Relaxed structures from a DFT study of Si on Bi's site in SrBi2Ta2O9 (Cmc21)

They can include metastable forms and reference structures, such as a clean host or a free molecule. Learned potentials proposed many of the starting structures, and made any amorphous part.

A periodic cell (Bi15O72SiSr8Ta16, charge -1), relaxed in r2SCAN with forces of up to 0.21 eV/Å left:
112
Lattice="0 0 -11.1166 0 11.1055 -5.5583 12.5713 -2.7764 0" pbc="T T T"
O 10.46 8.421 -15.528
O 1.672 8.368 -15.422
O 6.249 8.472 -15.11
O 12.537 3.927 -14.128
O 8.626 4.579 -14.118
O 3.922 7.326 -14.075
Ta 10.471 4.183 -14.019
Ta 2.071 6.967 -14.018
Sr 12.565 6.967 -14.011
Bi 5.033 3.954 -13.487
Bi 7.542 6.775 -13.511
Bi 4.987 9.533 -13.499
O 10.443 2.689 -12.76
O 1.983 5.499 -12.75
O 10.471 8.234 -12.769
O 1.743 2.739 -12.624
O 10.886 5.489 -12.623
O 1.662 8.285 -12.633
O 6.478 2.831 -12.436
O 6.266 5.505 -12.304
O 6.276 8.237 -12.33
O 3.973 4.119 -11.394
O 8.623 6.571 -11.356
O 8.609 1.013 -11.338
O 12.534 1.599 -11.295
O 3.926 9.311 -11.335
O 0.003 9.96 -11.312
Sr 0.015 1.397 -11.216
Ta 10.465 1.38 -11.235
Sr 12.566 4.133 -11.202
Ta 2.145 4.17 -11.243
Ta 10.462 6.921 -11.243
Ta 2.08 9.703 -11.228
Bi 7.445 -1.136 -10.78
Bi 7.394 4.196 -10.811
Bi 5.017 7.061 -10.755
Si 5.062 1.461 -10.138
O 10.424 2.86 -9.974
O 2.033 5.63 -9.955
O 10.498 8.4 -9.981
O 2.032 0.031 -9.942
O 10.852 0.047 -9.84
O 1.772 2.829 -9.849
O 10.851 5.597 -9.845
O 1.681 8.374 -9.844
O 6.141 2.767 -9.554
O 6.294 8.378 -9.551
O 6.184 0.201 -9.529
O 6.209 5.56 -9.522
O 4.027 1.575 -8.64
O 3.931 7.267 -8.56
Ta 10.445 -1.367 -8.455
O 8.611 -0.984 -8.493
O 0.033 1.175 -8.519
Ta 2.104 1.38 -8.477
O 12.547 3.912 -8.51
Ta 10.437 4.176 -8.451
O 8.595 4.52 -8.468
Sr 0.02 4.167 -8.446
Ta 2.082 6.949 -8.448
Sr 12.556 6.953 -8.432
Bi 5.042 4.049 -7.967
Bi 7.54 6.735 -7.975
Bi 5.055 9.557 -7.981
Bi 7.572 1.217 -7.911
O 2.12 -0.08 -7.185
O 10.452 2.668 -7.204
O 2.106 5.465 -7.182
O 10.45 8.239 -7.211
O 10.891 -0.067 -7.062
O 1.779 2.714 -7.08
O 10.863 5.493 -7.064
O 1.673 8.272 -7.07
O 6.273 -0.092 -6.778
O 6.307 2.707 -6.788
O 6.252 5.458 -6.77
O 6.297 8.207 -6.764
O 8.631 0.984 -5.782
O 0.003 4.398 -5.762
O 8.617 6.574 -5.809
O 12.551 7.19 -5.772
O 3.929 9.267 -5.776
Sr 0.016 1.378 -5.659
Ta 10.486 1.373 -5.681
O 3.963 3.811 -5.736
Ta 2.118 4.154 -5.664
Sr 12.558 4.156 -5.666
Ta 10.467 6.939 -5.686
Ta 2.109 9.71 -5.689
Bi 7.525 -1.245 -5.191
Bi 5.027 1.556 -5.207
Bi 7.536 4.337 -5.177
Bi 5.022 7.132 -5.185
O 2.108 0.074 -4.405
O 10.437 2.856 -4.422
O 2.107 5.627 -4.401
O 10.894 0.052 -4.291
O 1.687 2.821 -4.292
O 10.857 5.617 -4.295
O 6.241 0.066 -4.025
O 6.32 2.833 -4.044
O 6.281 5.659 -3.988
O 8.637 -1.056 -3.067
O 3.956 1.77 -3.064
O 0.017 1.153 -2.951
Ta 10.474 -1.377 -2.909
Ta 2.121 1.401 -2.888
Sr 0.003 4.174 -2.86
Bi 7.532 1.249 -2.417
O 2.114 -0.096 -1.641
O 10.848 -0.065 -1.51
O 6.368 -0.194 -1.336

A periodic cell (Bi15O72SiSr8Ta16, charge +1), relaxed in r2SCAN with forces of up to 0.29 eV/Å left:
112
Lattice="0 0 -11.1166 0 11.1055 -5.5583 12.5713 -2.7764 0" pbc="T T T"
O 1.662 8.358 -15.451
O 10.538 8.424 -15.514
O 6.218 8.494 -15.114
O 12.53 3.937 -14.109
O 8.618 4.563 -14.113
O 3.912 7.348 -14.065
Ta 10.481 4.182 -14.02
Ta 2.06 6.973 -14.032
Sr 12.559 6.989 -14.048
Bi 7.495 6.68 -13.532
Bi 4.936 9.462 -13.483
Bi 4.901 3.747 -13.134
O 10.422 2.692 -12.77
O 1.997 5.519 -12.752
O 10.448 8.256 -12.766
O 1.652 8.324 -12.67
O 1.799 2.765 -12.648
O 10.864 5.51 -12.643
O 6.329 5.295 -12.3
O 6.25 8.157 -12.328
O 5.624 2.186 -11.768
O 8.621 0.937 -11.4
O 0.015 10.009 -11.369
Ta 10.452 1.384 -11.25
O 12.512 1.625 -11.341
O 8.638 6.499 -11.252
Ta 10.497 6.943 -11.254
O 3.931 9.26 -11.337
Ta 2.097 9.72 -11.273
Sr 12.564 -1.395 -11.242
Ta 2.047 4.201 -11.232
O 3.902 4.228 -11.171
Sr 12.561 4.163 -11.243
Bi 7.434 -1.199 -10.798
Bi 5.001 7.013 -10.726
Bi 7.691 4.44 -10.625
Si 5.451 1.75 -10.176
O 1.991 0.015 -9.986
O 10.386 2.868 -9.989
O 10.478 8.412 -9.975
O 10.872 0.044 -9.85
O 1.661 2.833 -9.895
O 1.902 5.646 -9.941
O 10.918 5.608 -9.878
O 1.687 8.393 -9.87
O 6.212 0.334 -9.764
O 6.275 8.389 -9.559
O 6.296 5.637 -9.494
O 6.352 2.902 -9.387
O 4.042 1.694 -9.278
Ta 2.141 1.392 -8.575
O 8.643 4.632 -8.575
O 3.933 7.216 -8.588
Ta 10.408 -1.349 -8.474
O 8.592 -0.992 -8.516
O 0.143 1.193 -8.457
O 12.516 3.922 -8.491
Ta 10.506 4.18 -8.456
Ta 2.071 6.959 -8.474
Sr 12.558 6.965 -8.452
Sr 0.028 4.156 -8.442
Bi 4.973 9.483 -8.003
Bi 5.09 4.12 -7.88
Bi 7.582 6.806 -7.902
Bi 7.608 1.232 -7.798
O 2.317 -0.046 -7.242
O 10.405 2.685 -7.214
O 2.106 5.494 -7.182
O 10.406 8.27 -7.21
O 10.876 -0.058 -7.095
O 1.988 2.729 -7.146
O 10.832 5.509 -7.071
O 1.656 8.277 -7.108
O 6.27 -0.146 -6.829
O 6.242 8.176 -6.759
O 6.298 2.688 -6.688
O 6.303 5.47 -6.744
O 8.638 0.98 -5.782
O 0.014 4.365 -5.829
O 8.609 6.607 -5.761
O 12.536 7.177 -5.816
O 3.911 9.294 -5.82
Sr 0.05 1.419 -5.729
Ta 10.508 1.374 -5.687
O 4.02 3.916 -5.686
Sr 12.559 4.15 -5.675
Ta 2.163 4.168 -5.684
Ta 10.469 6.939 -5.683
Ta 2.082 9.692 -5.719
Bi 7.479 -1.313 -5.265
Bi 4.994 7.111 -5.173
Bi 5.018 1.592 -5.091
Bi 7.498 4.302 -5.048
O 2.089 0.09 -4.442
O 10.468 2.85 -4.431
O 2.077 5.628 -4.401
O 10.915 0.053 -4.319
O 1.71 2.822 -4.332
O 10.852 5.61 -4.308
O 6.272 0.05 -4.07
O 6.247 5.697 -3.978
O 6.295 2.829 -3.824
O 8.648 -0.903 -3.062
O 0.001 1.177 -2.951
O 3.942 1.691 -3.037
Ta 10.506 -1.362 -2.918
Ta 2.09 1.389 -2.916
Sr 0.015 4.185 -2.891
Bi 7.575 0.996 -2.463
O 2.08 -0.088 -1.664
O 10.871 -0.049 -1.533
O 6.355 -0.331 -1.388

A periodic cell (Bi15O72SiSr8Ta16, atomic moments summing to 0.5 μB), relaxed in r2SCAN with forces of up to 0.24 eV/Å left:
112
Lattice="0 0 -11.1166 0 11.1055 -5.5583 12.5713 -2.7764 0" pbc="T T T"
O 10.47 8.414 -15.521
O 1.675 8.36 -15.425
O 6.25 8.491 -15.106
O 12.54 3.921 -14.118
O 8.622 4.569 -14.108
O 3.924 7.338 -14.078
Ta 10.473 4.176 -14.012
Sr 12.557 6.947 -14.014
Ta 2.072 6.96 -14.017
Bi 5.013 3.947 -13.467
Bi 7.535 6.788 -13.512
Bi 4.973 9.515 -13.469
O 10.438 2.682 -12.76
O 10.474 8.231 -12.77
O 2.01 5.489 -12.749
O 1.726 2.727 -12.629
O 10.885 5.484 -12.624
O 1.663 8.281 -12.636
O 6.415 2.793 -12.373
O 6.264 5.498 -12.305
O 6.272 8.229 -12.314
O 3.96 4 -11.378
O 8.623 6.549 -11.352
O 8.604 1.002 -11.348
O 12.527 1.596 -11.3
O 3.929 9.296 -11.335
O 0.008 9.963 -11.322
Sr 12.566 -1.391 -11.235
Ta 10.458 1.374 -11.235
Sr 12.568 4.128 -11.205
Ta 2.131 4.155 -11.246
Ta 10.465 6.92 -11.244
Ta 2.079 9.699 -11.233
Bi 7.433 -1.166 -10.831
Bi 7.432 4.258 -10.83
Bi 5.004 7.059 -10.734
O 2.032 0.031 -9.967
Si 5.194 1.517 -9.966
O 10.421 2.853 -9.974
O 2.045 5.619 -9.959
O 10.487 8.395 -9.981
O 1.74 2.819 -9.857
O 10.859 5.593 -9.851
O 10.848 0.032 -9.84
O 1.69 8.37 -9.848
O 6.163 0.208 -9.579
O 6.156 2.818 -9.555
O 6.228 5.572 -9.518
O 6.283 8.377 -9.543
O 4.019 1.578 -8.765
O 3.935 7.256 -8.551
Ta 10.411 -1.367 -8.457
O 8.591 -0.99 -8.473
O 0.057 1.158 -8.511
Ta 2.044 1.368 -8.492
O 12.55 3.909 -8.514
Sr 0.012 4.169 -8.455
Ta 10.437 4.176 -8.456
O 8.6 4.545 -8.476
Ta 2.08 6.941 -8.454
Sr 12.555 6.946 -8.437
Bi 7.563 6.754 -7.971
Bi 5.029 9.561 -7.98
Bi 5.052 4.109 -7.91
Bi 7.641 1.213 -7.811
O 2.163 -0.086 -7.203
O 10.44 2.662 -7.211
O 2.103 5.456 -7.186
O 10.452 8.235 -7.207
O 10.894 -0.075 -7.072
O 1.817 2.703 -7.087
O 10.862 5.488 -7.064
O 1.677 8.264 -7.075
O 6.272 -0.089 -6.774
O 6.312 2.715 -6.783
O 6.262 5.496 -6.757
O 6.312 8.246 -6.754
O 8.638 0.992 -5.8
O -0.001 4.387 -5.775
O 8.616 6.578 -5.803
O 12.549 7.178 -5.775
O 3.932 9.295 -5.776
Sr 0.009 1.377 -5.655
Ta 10.517 1.376 -5.679
O 3.981 3.843 -5.733
Ta 2.131 4.153 -5.667
Sr 12.561 4.155 -5.668
Ta 10.472 6.931 -5.684
Ta 2.099 9.696 -5.697
Bi 7.513 -1.258 -5.164
Bi 5.035 1.562 -5.179
Bi 5.016 7.147 -5.173
Bi 7.545 4.354 -5.141
O 2.109 0.075 -4.418
O 10.447 2.85 -4.423
O 2.099 5.622 -4.402
O 10.876 0.045 -4.295
O 1.689 2.82 -4.304
O 10.851 5.605 -4.296
O 6.234 0.063 -4.009
O 6.321 2.842 -4.014
O 6.28 5.681 -3.981
O 3.95 1.77 -3.05
O 8.619 -1.073 -3.038
O 0.011 1.148 -2.96
Ta 10.461 -1.381 -2.906
Ta 2.108 1.395 -2.896
Sr 0.002 4.165 -2.857
Bi 7.514 1.267 -2.383
O 2.114 -0.101 -1.65
O 10.845 -0.07 -1.513
O 6.297 -0.15 -1.297

A periodic cell (Bi15O72SiSr8Ta16, charge +1), relaxed in r2SCAN with forces of up to 0.20 eV/Å left:
112
Lattice="0 0 -11.1166 0 11.1055 -5.5583 12.5713 -2.7764 0" pbc="T T T"
O 10.383 8.472 -15.535
O 1.661 8.397 -15.402
O 6.207 8.431 -15.119
O 12.515 3.949 -14.108
O 8.58 4.598 -14.118
O 3.891 7.347 -14.058
Ta 10.429 4.218 -14.009
Ta 2.031 6.974 -14.003
Sr 12.555 7.02 -13.997
Bi 7.465 6.735 -13.578
Bi 4.867 9.47 -13.481
Bi 5.082 3.804 -13.322
O 10.418 2.718 -12.761
O 10.465 8.255 -12.752
O 1.954 5.529 -12.687
O 1.739 2.797 -12.604
O 10.81 5.508 -12.589
O 1.645 8.317 -12.625
O 6.272 2.286 -12.259
O 6.338 5.363 -12.315
O 6.172 8.159 -12.335
O 3.889 9.367 -11.375
O 12.412 1.587 -11.264
O 3.976 4.045 -11.298
O 8.59 6.711 -11.259
O 12.54 7.182 -11.31
Sr 12.536 -1.319 -11.18
O 8.405 1.369 -11.186
Ta 10.438 1.459 -11.209
Ta 2.156 4.19 -11.207
Sr 12.544 4.171 -11.198
Ta 10.485 6.971 -11.222
Ta 2.031 9.736 -11.221
Bi 7.495 -1.445 -10.816
Si 6.793 1.638 -10.828
Bi 7.785 4.587 -10.682
Bi 4.973 7.033 -10.68
O 6.37 0.283 -9.983
O 10.4 2.949 -9.969
O 10.55 8.452 -9.969
O 2.088 0.08 -9.89
O 1.989 5.647 -9.924
O 10.676 0.123 -9.816
O 1.74 2.856 -9.831
O 10.838 5.65 -9.826
O 1.655 8.396 -9.835
O 6.616 2.83 -9.717
O 6.31 5.671 -9.55
O 6.222 8.417 -9.547
O 12.494 -1.545 -8.559
O 12.505 3.952 -8.493
O 8.622 4.682 -8.501
O 3.912 7.3 -8.537
Ta 10.429 -1.35 -8.433
O 8.547 -1.051 -8.442
Ta 2.138 1.448 -8.436
Sr 12.537 1.401 -8.436
Ta 10.485 4.215 -8.404
Ta 2.059 6.997 -8.424
Sr 12.548 7.016 -8.401
O 3.929 1.812 -8.222
Bi 5.05 3.838 -8.004
Bi 7.526 6.742 -7.892
Bi 5.022 9.565 -7.936
Bi 7.67 1.091 -7.816
O 10.375 2.7 -7.197
O 10.366 8.252 -7.209
O 2.008 -0.02 -7.136
O 1.593 2.777 -7.059
O 2.035 5.528 -7.147
O 1.645 8.328 -7.062
O 10.827 -0.028 -7.039
O 10.859 5.528 -7.018
O 6.216 -0.146 -6.844
O 6.355 2.655 -6.762
O 6.213 5.445 -6.748
O 6.234 8.206 -6.693
O 3.921 3.803 -5.906
O 8.598 0.967 -5.753
O 3.904 9.317 -5.786
Sr 12.553 -1.369 -5.658
O 12.518 1.685 -5.721
Ta 2.076 4.164 -5.688
O 8.581 6.59 -5.731
O 12.519 7.255 -5.722
Ta 10.48 1.406 -5.645
Sr 12.559 4.201 -5.629
Ta 10.449 6.974 -5.649
Ta 2.092 9.759 -5.649
Bi 7.48 -1.413 -5.3
Bi 5.004 1.546 -5.264
Bi 7.494 4.344 -5.17
Bi 4.94 7.051 -5.196
O 10.37 2.906 -4.418
O 2.109 5.62 -4.366
O 1.997 0.08 -4.346
O 1.681 2.843 -4.287
O 10.84 5.66 -4.258
O 10.871 0.114 -4.247
O 6.248 0.043 -4.135
O 6.314 2.78 -3.981
O 6.191 5.639 -3.98
O 8.606 -1.045 -3.236
O 3.93 1.718 -3.038
Ta 10.452 -1.359 -2.891
Ta 2.096 1.434 -2.871
O 12.508 -1.514 -2.844
Bi 7.617 1.048 -2.767
Sr 12.552 1.416 -2.842
O 2.063 -0.027 -1.586
O 10.579 -0.027 -1.455
O 6.562 -0.305 -1.441

A periodic cell (Bi35O162SiSr18Ta36, charge +1), relaxed in r2SCAN:
252
Lattice="12.5713 8.3291 0 12.5713 -8.3291 0 0 0 -16.6749" pbc="T T T"
Bi 7.529 -1.445 -16.421
Si 6.825 1.631 -16.359
Bi 17.634 -1.274 -16.286
Bi 20.135 1.536 -16.267
Bi 17.581 4.292 -16.324
Bi 7.829 4.598 -16.249
O 6.401 0.26 -15.556
O 10.418 -2.688 -15.534
O 14.634 -2.693 -15.511
O 2.129 0.052 -15.478
O 23.052 0.11 -15.529
O 14.637 2.836 -15.51
O 10.424 2.906 -15.514
O 10.851 -5.482 -15.386
O 14.337 -5.502 -15.391
O 10.721 0.072 -15.394
O 14.225 0.061 -15.419
O 10.895 5.62 -15.399
O 14.265 5.593 -15.409
O 6.256 -2.667 -15.154
O 6.665 2.809 -15.237
O 18.939 -2.639 -15.121
O 18.848 0.105 -15.102
O 18.85 2.868 -15.106
O 12.552 -7.159 -14.091
O 12.536 -1.591 -14.116
O 16.495 -1.002 -14.131
O 21.202 1.776 -14.101
O 12.556 3.905 -14.075
O 16.511 4.554 -14.088
O 8.674 4.679 -14.073
Ta 10.507 -6.932 -13.998
Sr 12.576 -4.153 -14.003
Ta 10.43 -1.394 -14.003
Ta 14.645 -1.369 -14.025
O 8.572 -1.082 -13.992
Ta 2.187 1.416 -14.01
Sr 12.546 1.373 -13.996
Ta 10.518 4.193 -13.98
Ta 14.658 4.173 -14.011
Sr 12.602 6.988 -13.997
O 3.979 1.789 -13.814
Bi 17.65 -4.511 -13.555
Bi 7.569 -4.379 -13.506
Bi 4.962 -1.622 -13.48
Bi 20.127 -1.543 -13.469
Bi 17.59 1.205 -13.541
Bi 7.704 1.104 -13.36
O 10.497 -2.881 -12.747
O 14.616 -2.823 -12.739
O 2.068 -0.071 -12.728
O 23.037 -0.097 -12.741
O 10.404 2.695 -12.745
O 14.672 2.703 -12.729
O 10.879 -5.611 -12.601
O 14.217 -5.591 -12.634
O 10.851 -0.058 -12.621
O 14.25 -0.035 -12.632
O 10.923 5.504 -12.59
O 14.241 5.496 -12.632
O 6.267 -0.135 -12.357
O 6.268 -2.914 -12.339
O 18.843 -2.874 -12.312
O 18.84 -0.086 -12.305
O 6.397 2.653 -12.314
O 18.849 2.657 -12.327
O 16.531 -4.521 -11.508
O 3.939 -1.791 -11.415
O 8.619 -4.546 -11.346
Ta 14.674 -4.188 -11.265
O 12.583 -3.933 -11.259
O 21.201 -1.769 -11.303
O 8.631 0.974 -11.328
O 16.518 1.013 -11.315
O 12.535 1.638 -11.32
O 12.587 7.188 -11.265
Sr 12.592 -6.946 -11.215
Ta 10.472 -4.189 -11.229
Sr 12.569 -1.419 -11.224
Ta 10.518 1.375 -11.21
Ta 14.685 1.361 -11.236
Sr 12.59 4.155 -11.18
Ta 10.478 6.924 -11.22
Ta 14.648 6.931 -11.236
Bi 17.601 -1.266 -10.757
Bi 5.046 1.513 -10.764
Bi 7.533 4.324 -10.766
Bi 17.594 4.272 -10.754
Bi 7.534 -1.304 -10.731
Bi 20.096 1.509 -10.749
O 10.442 -2.688 -9.982
O 14.731 -2.717 -9.963
O 2.159 0.056 -9.952
O 23.037 0.085 -9.967
O 14.658 2.832 -9.954
O 10.44 2.861 -9.963
O 14.343 -5.509 -9.858
O 14.248 0.039 -9.856
O 10.865 -5.497 -9.83
O 10.876 0.055 -9.829
O 10.876 5.606 -9.826
O 14.295 5.594 -9.844
O 6.275 -2.721 -9.565
O 6.275 0.067 -9.6
O 18.839 2.832 -9.561
O 6.294 2.853 -9.569
O 18.829 -2.715 -9.543
O 18.868 0.054 -9.548
O 8.615 -1.036 -8.566
O 3.983 1.733 -8.557
O 16.523 4.504 -8.556
O 12.597 -7.176 -8.543
Ta 10.477 -6.94 -8.457
O 12.571 -1.659 -8.536
Ta 10.472 -1.398 -8.456
Ta 14.67 -1.392 -8.463
O 16.518 -1.001 -8.542
Ta 2.13 1.389 -8.454
O 21.196 1.755 -8.534
O 12.573 3.913 -8.521
O 8.618 4.554 -8.526
Sr 12.6 -4.183 -8.444
Sr 12.578 1.389 -8.412
Ta 10.461 4.175 -8.442
Ta 14.667 4.159 -8.447
Sr 12.583 6.945 -8.426
Bi 7.541 -4.399 -7.977
Bi 17.602 -4.356 -7.982
Bi 4.976 -1.614 -7.979
Bi 20.116 -1.596 -7.973
Bi 7.522 1.183 -7.994
Bi 17.576 1.165 -7.965
O 10.454 -2.875 -7.192
O 14.697 -2.852 -7.17
O 2.128 -0.083 -7.173
O 23.052 -0.092 -7.192
O 10.447 2.683 -7.189
O 14.69 2.691 -7.169
O 10.89 -5.627 -7.063
O 14.31 -5.613 -7.066
O 10.865 -0.074 -7.066
O 14.264 -0.064 -7.07
O 10.881 5.488 -7.055
O 14.275 5.49 -7.067
O 6.262 -2.919 -6.793
O 18.822 -2.875 -6.774
O 6.254 -0.14 -6.844
O 18.864 -0.119 -6.759
O 18.846 2.643 -6.772
O 6.297 2.669 -6.789
O 8.629 -4.568 -5.784
O 16.53 -4.541 -5.752
O 12.584 -3.948 -5.776
O 3.949 -1.801 -5.789
O 21.199 -1.78 -5.775
O 8.615 0.967 -5.758
O 16.511 0.986 -5.777
O 12.569 1.623 -5.766
O 12.585 7.171 -5.75
Sr 12.592 -6.962 -5.657
Ta 10.483 -4.205 -5.688
Ta 14.673 -4.186 -5.668
Sr 12.572 -1.414 -5.665
Ta 10.462 1.358 -5.68
Ta 14.663 1.359 -5.669
Sr 12.572 4.141 -5.653
Ta 10.473 6.92 -5.677
Ta 14.671 6.916 -5.671
Bi 7.52 -1.346 -5.341
Bi 17.608 -1.282 -5.221
Bi 20.106 1.511 -5.223
Bi 5 1.573 -5.221
Bi 7.537 4.301 -5.173
Bi 17.578 4.274 -5.183
O 10.511 -2.727 -4.415
O 14.624 -2.707 -4.377
O 2.105 0.054 -4.388
O 23.041 0.077 -4.41
O 10.452 2.84 -4.407
O 14.662 2.823 -4.379
O 10.889 -5.508 -4.287
O 14.274 -5.511 -4.283
O 14.247 0.034 -4.28
O 10.9 0.058 -4.287
O 10.888 5.609 -4.286
O 14.279 5.582 -4.282
O 6.263 0.015 -4.133
O 6.298 -2.738 -4.027
O 18.834 -2.707 -4.014
O 18.877 0.038 -3.999
O 6.366 2.747 -3.988
O 18.834 2.798 -4.002
O 8.635 -1.044 -3.226
O 8.619 4.546 -3.058
O 12.583 -7.177 -2.957
O 16.508 -1.037 -2.97
O 3.958 1.722 -3.05
O 21.202 1.764 -2.994
O 12.552 3.921 -2.963
O 16.523 4.474 -2.988
Ta 10.49 -6.933 -2.901
Sr 12.583 -4.153 -2.868
O 12.515 -1.581 -2.902
Ta 10.479 -1.403 -2.922
Ta 14.675 -1.373 -2.889
Ta 2.113 1.39 -2.888
Sr 12.547 1.398 -2.881
Ta 10.47 4.183 -2.905
Ta 14.666 4.173 -2.886
Sr 12.586 6.951 -2.874
Bi 7.634 1.023 -2.765
Bi 20.08 -1.596 -2.482
Bi 7.579 -4.452 -2.415
Bi 5.083 -1.602 -2.445
Bi 17.627 1.167 -2.438
Bi 17.653 -4.541 -2.169
O 10.407 -2.857 -1.632
O 14.607 -2.829 -1.61
O 2.11 -0.076 -1.605
O 23.048 -0.081 -1.637
O 10.412 2.714 -1.628
O 14.606 2.703 -1.587
O 10.875 -5.609 -1.507
O 14.319 -5.588 -1.505
O 6.587 -0.356 -1.472
O 10.629 -0.037 -1.487
O 14.244 -0.027 -1.5
O 10.836 5.5 -1.5
O 14.269 5.505 -1.51
O 6.309 -2.956 -1.186
O 18.943 -2.971 -1.208
O 18.849 -0.171 -1.232
O 18.855 2.614 -1.221
O 6.29 2.27 -1.116
O 8.616 -4.575 -0.232
O 16.546 -4.349 -0.226
O 12.549 -3.938 -0.177
O 3.96 -1.836 -0.239
O 16.525 1.027 -0.18
O 12.434 1.608 -0.17
O 12.578 7.192 -0.186
Sr 12.608 -6.929 -0.075
Ta 10.474 -4.19 -0.114
Ta 14.7 -4.167 -0.112
O 21.214 -1.677 -0.136
Ta 2.151 -1.393 -0.108
Sr 12.524 -1.397 -0.101
O 8.433 1.33 -0.058
Ta 10.469 1.425 -0.105
Ta 14.71 1.359 -0.119
Sr 12.579 4.166 -0.104
Ta 10.532 6.965 -0.111

A periodic cell (Bi15O72SiSr8Ta16, charge +1), relaxed in r2SCAN with forces of up to 0.33 eV/Å left:
112
Lattice="0 0 -11.1166 0 11.1055 -5.5583 12.5713 -2.7764 0" pbc="T T T"
O 10.391 8.451 -15.558
O 1.672 8.383 -15.414
O 6.262 8.38 -15.11
O 12.532 3.933 -14.134
O 8.59 4.561 -14.116
O 3.912 7.329 -14.091
Ta 10.447 4.198 -14.017
Ta 2.045 6.958 -14.019
Sr 12.563 6.989 -13.999
Bi 7.507 6.716 -13.54
Bi 4.894 9.468 -13.476
Bi 5.077 3.837 -13.385
O 10.451 2.699 -12.765
O 10.48 8.229 -12.766
O 1.967 5.511 -12.713
O 1.737 2.766 -12.613
O 10.837 5.49 -12.603
O 1.656 8.292 -12.637
O 6.483 2.531 -12.336
O 6.293 5.411 -12.309
O 6.2 8.159 -12.338
O 3.981 4.009 -11.369
O 3.901 9.359 -11.407
O 12.475 1.58 -11.255
O 8.597 6.645 -11.307
O 12.546 7.172 -11.302
Sr 12.554 -1.334 -11.198
O 8.486 1.346 -11.152
Ta 10.46 1.435 -11.215
Ta 2.16 4.176 -11.224
Sr 12.561 4.151 -11.206
Ta 10.467 6.941 -11.227
Ta 2.036 9.722 -11.235
Si 6.785 1.402 -11.028
Bi 5.018 7.005 -10.753
Bi 7.601 -1.515 -10.718
Bi 7.671 4.41 -10.729
O 10.463 2.929 -9.975
O 10.5 8.439 -9.982
O 2.099 0.068 -9.919
O 6.496 0.193 -9.856
O 2.082 5.654 -9.94
O 10.717 0.095 -9.826
O 6.557 2.636 -9.829
O 1.771 2.848 -9.832
O 10.845 5.632 -9.827
O 1.667 8.387 -9.849
O 6.279 5.59 -9.565
O 6.24 8.367 -9.559
O 12.507 -1.574 -8.578
O 8.562 -1.122 -8.516
O 12.542 3.936 -8.499
O 8.609 4.59 -8.525
O 3.915 7.451 -8.471
Ta 10.463 -1.379 -8.44
Ta 2.141 1.424 -8.447
Sr 12.548 1.392 -8.443
Ta 10.473 4.195 -8.428
Ta 2.057 6.99 -8.43
Sr 12.551 6.997 -8.421
O 3.94 1.755 -8.211
Bi 5.015 3.791 -8.027
Bi 7.52 6.701 -7.957
Bi 7.612 1.1 -7.95
Bi 4.979 9.458 -7.925
O 2.003 -0.052 -7.165
O 10.403 2.683 -7.202
O 2.089 5.506 -7.175
O 10.39 8.238 -7.221
O 10.815 -0.053 -7.052
O 1.598 2.748 -7.073
O 1.623 8.31 -7.064
O 10.858 5.507 -7.04
O 6.247 -0.156 -6.843
O 6.358 2.635 -6.825
O 6.203 5.446 -6.771
O 6.302 8.257 -6.724
O 3.929 3.754 -5.923
O 8.585 6.585 -5.756
O 3.904 9.281 -5.828
Sr 12.556 -1.387 -5.652
O 8.6 0.959 -5.712
Ta 10.452 1.386 -5.66
O 12.546 1.656 -5.735
Ta 2.077 4.145 -5.699
Ta 10.457 6.95 -5.672
O 12.534 7.238 -5.734
Ta 2.081 9.74 -5.665
Sr 12.553 4.171 -5.644
Bi 7.497 -1.376 -5.263
Bi 5.017 1.526 -5.282
Bi 7.513 4.352 -5.212
Bi 4.975 7.037 -5.188
O 2.041 0.072 -4.374
O 10.389 2.88 -4.42
O 2.134 5.609 -4.391
O 10.87 0.088 -4.259
O 1.696 2.827 -4.296
O 10.838 5.639 -4.275
O 6.259 0.027 -4.089
O 6.338 2.77 -4.047
O 6.223 5.609 -3.987
O 8.584 -1.039 -3.135
O 3.95 1.733 -3.042
O 12.524 -1.551 -2.885
Ta 10.449 -1.37 -2.902
Ta 2.113 1.421 -2.884
Sr 12.561 1.399 -2.857
Bi 7.632 1.142 -2.83
O 2.087 -0.059 -1.617
O 10.653 -0.041 -1.465
O 6.564 0.095 -1.161
